Computed values

At the MACE-MPA-0 (machine-learned potential) level, ordered TiNiGe0.5Si1.5 (#6) (under uniaxial strain of +2% in the [100] direction) shows a mean atomic volume of 14.0 A^3/atom.

According to MS2, zinc-blende Si0.5Ge0.5 has a mean atomic volume of 21.4 A^3/atom.

At the GGA-PBE level, Li2BaMgAsPO8 (P3) shows a mean atomic volume of 12.3 A^3/atom.

At the rev-vdW-DF2 level, ReMo2WS8 (#25) (under uniaxial strain of +1.2% in the [010] direction) shows a mean atomic volume of 18.0 A^3/atom.

According to DFT-LDA, AuAgSr2P2 (#187) has a mean atomic volume of 21.8 A^3/atom.

According to DFT-LDA, TiF2Br2 (#65) has a mean atomic volume of 22.8 A^3/atom.

In the lab, NaNiO2 (C2/m) shows a volume of 9.98 Å³/atom (diffraction). According to r2SCAN meta-GGA, O3-NaNiO2 (R-3m) has a mean atomic volume of 9.7 A^3/atom.

At the DFT-LDA level, NaInClI (R3m) (at 2 GPa) shows a mean atomic volume of 27.2 A^3/atom.

At the GGA-PBE level, BaSrHf2S6 (P-6m2) shows a mean atomic volume of 25.1 A^3/atom.

At the PET-OMat-S (machine-learned potential) level, ordered NiGe0.5Si0.5 (#31) (under uniaxial strain of -2.4% in the [001] direction) shows a mean atomic volume of 12.8 A^3/atom.

According to revTPSS, Sc2GeHfO7 (Cm) (+1% biaxial strain in the (001) plane) has a mean atomic volume of 13.9 A^3/atom.

In experiments on NiP2 (C2/c), the volume is 14.50 Å³/atom (diffraction). At the GGA-PBEsol level, monoclinic nickel diphosphide shows a mean atomic volume of 14.2 A^3/atom.

According to SevenNet-0 (machine-learned potential), AlCu4Si (#187) has a mean atomic volume of 12.5 A^3/atom.

According to MACE-MPA-0+D3(BJ) (machine-learned potential), Y3Si6N11 (#100) (under uniaxial strain of -2% in the [001] direction) has a mean atomic volume of 11.6 A^3/atom.

According to PET-OMAD-S (machine-learned potential), PbBaS2 (#166) (under uniaxial strain of -3% in the [11-20] direction) has a mean atomic volume of 28.6 A^3/atom.

At the GGA-PBEsol level, ordered Hf0.5Ti0.5Si2 (#38) (under uniaxial strain of -1% in the [001] direction) shows a mean atomic volume of 14.8 A^3/atom.

According to GGA-PBEsol, Ti2WTaN4 (#156) has a mean atomic volume of 9.9 A^3/atom.

At the PET-OMat-S (machine-learned potential) level, AlTi6SiC4 (#187) (under uniaxial strain of -1% in the [1-100] direction) shows a mean atomic volume of 12.4 A^3/atom.

As measured, unstrained La2Ti2O7 (P21) has a volume of 12.65 Å³/atom (diffraction). At the PET-OMat-S+D3(BJ) (machine-learned potential) level, orthorhombic lanthanum dititanate (#36) (under uniaxial strain of -2.4% in the [010] direction) shows a mean atomic volume of 12.5 A^3/atom.

At the GGA-PBE level, Ni2Pr3Si7 (#38) shows a mean atomic volume of 18.4 A^3/atom.

According to DFT-LDA, Sc2PCl (Fmmm) (at 6 GPa) has a mean atomic volume of 17.2 A^3/atom.

At the GGA-PBEsol level, InTlAsBr (#69) ((100) in-plane biaxial strain of +2%) shows a mean atomic volume of 28.6 A^3/atom.

Experiment gives unstrained AlPO4 (P3121) a volume of 12.86 Å³/atom (diffraction). According to GGA-PBE, alpha-aluminum orthophosphate ((11-20) in-plane biaxial strain of -1.6%) has a mean atomic volume of 13.4 A^3/atom.

At the GGA-PBE level, CuInAl4S8 (R3m) (-1% biaxial strain in the (11-20) plane) shows a mean atomic volume of 18.6 A^3/atom.